When MoS3SeTi (space group Cm, no. 8) (on the lattice of TiZrS3Se) is calculated with vdW-DF-cx+SOC, the net moment is 0.28 μB/atom.
We ran PBEsol on As2Ca (space group P21/m, no. 11) and found that its energy of formation is -0.75 eV/atom.
We ran PBEsol on AgCuGeS3SeSr (space group P1, no. 1) (at 2 GPa) (remark: without LO-TO splitting) and found that its top optical phonon is 394 cm-1.
When CdLiNaO2 (space group C2/m, no. 12) is calculated with PBEsol (remark: without LO-TO splitting), the top optical phonon is 544 cm-1.
We ran PBEsol on ordered Al0.75In0.25As0.25Sb0.75 (space group Cm, no. 8) and found that its Vickers hardness (empirical estimate) is 4.312 GPa, its longitudinal speed of sound in a polycrystal is 4.486 km/s, its transverse speed of sound in a polycrystal is 2.491 km/s and its elastic Debye temperature is 269.8 K.
We ran WC on Au4Nb (space group I4/m, no. 87) and found that its density of states within about 0.4 eV of the Fermi level is 0.768 states/eV per atom.
We ran PBEsol on CNZr4 (space group Cmmm, no. 65) (+2% biaxial strain in the (010) plane) and found that its volume is 16.6 Å³/atom.
We ran LDA on K3ScBr6 (space group C2/m) and found that its calculated band gap is 3.17 eV.
We ran mBEEF on AgPtTi6 (space group Pm-3, no. 200) and found that its energy of formation is -0.39 eV/atom.
We ran HSE06 on FeHgPt2 (space group P4/mmm, no. 123) and found that its net moment is 1.04 μB/atom.
We ran r2SCAN on AuN2SiTi4 (space group P-6m2, no. 187) and found that its lattice constant a is 3.005 Å, its lattice constant c is 13.10 Å, its density is 7.206 g/cm³ and its mean distance to the nearest neighbour is 2.243 Å.
When CuSc4AlTe8 (space group P-42m) is calculated with PBEsol (remark: doubtful), the mean electronic relative permittivity is 8.686 and the long-wavelength refractive index (mean over directions) is 2.947.
When gamma-MoC (space group P-6m2) is calculated with SCAN, the volume is 10.3 Å³/atom.
We ran PBEsol on La3CuO6 (space group P2/m) and found that its hole mass (harmonic mean over directions) is 2.383 m_e, its shear modulus (Hill average) is 54.57 GPa, its Young's modulus (Hill average) is 143.7 GPa, its Poisson's ratio (Hill average) is 0.316, its longitudinal speed of sound in a polycrystal is 5.543 km/s and its transverse speed of sound in a polycrystal is 2.874 km/s.
We ran RS-DDH on ordered In0.5Ga0.5Se (space group P3m1, no. 156) (+3% shear strain between [11-20] and [0001]) and found that its calculated smallest direct gap is 1.405 eV.
We ran PET-OMat-S (machine-learned potential) on ordered CuIn0.5Ga0.5S2 (space group I-4, no. 82) and found that its volume is 20.4 Å³/atom.
When ordered MgScMo0.5W0.5O4 (space group C2/m, no. 12) (-1.5% uniaxial strain along [010]) is calculated with PET-OMat-S (machine-learned potential) (remark: not the ground state; doubtful: it relaxed to a cell whose proportions differ from the given one's by over 8%), the lowest optical phonon at the zone centre (negative if imaginary) is 120.3 cm⁻¹.
When Cd3Hg3Se5Te (space group P3m1) (-1.5% biaxial strain in the (10-10) plane) is calculated with LDA, the volume is 28.4 Å³/atom.
When In5Ti3 (space group Pmmm, no. 47) is calculated with PBEsol, the density of states within about 0.2 eV of the Fermi level is 0.626 states/eV per atom, the shear modulus (Hill average) is 50.94 GPa, the Young's modulus (Hill average) is 129.7 GPa, the Poisson's ratio (Hill average) is 0.273, the longitudinal speed of sound in a polycrystal is 4.614 km/s and the transverse speed of sound in a polycrystal is 2.577 km/s.
When CdCN2 (space group R-3m) (-1.5% uniaxial strain along [11-20]) is calculated with r2SCAN, the volume is 13.1 Å³/atom. Experimentally, unstrained CdCN2 (R-3m) has a volume of 13.10 Å³/atom (diffraction).
We ran PBEsol on ordered Cs0.5Rb0.5LiS (space group P4mm, no. 99) and found that its elastic Debye temperature is 238.9 K.
When Si2GeSn (space group P3m1) is calculated with HSE06, the calculated smallest direct gap is 0.397 eV.
When alpha-As2Te3 (+2% biaxial strain in the (001) plane, other dimensions held) is calculated with r²SCAN+D3(BJ) (remark: without LO-TO splitting), the top optical phonon is 203 cm-1. Experiment gives unstrained As2Te3 (alpha, monoclinic, C2/m) a highest zone-centre phonon of 200 cm⁻¹ (powder, 300 K, Raman spectroscopy).
When Sr3As2 (space group P-3m1) is calculated with optB88-vdW (remark: doubtful: it relaxed to a cell whose proportions differ from the given one's by over 8%), the volume is 33.7 Å³/atom.